cubic cerium(IV) oxide, (111) slab, film 15.6 angstroms in thickness by HSE06 -> ionization energy 7.25 eV; vs observed: CeO2 (Fm-3m): ionisation energy 7.55 eV (film, (111) face, photoelectron spectroscopy)
trigonal KNaTeBr6 (space group P312), Li_i^0, supercell size: 27 atoms, reference: pure elements by SCAN (remark: doubtful: it includes the strain energy of another functional's geometry) -> defect formation energy -1.48 eV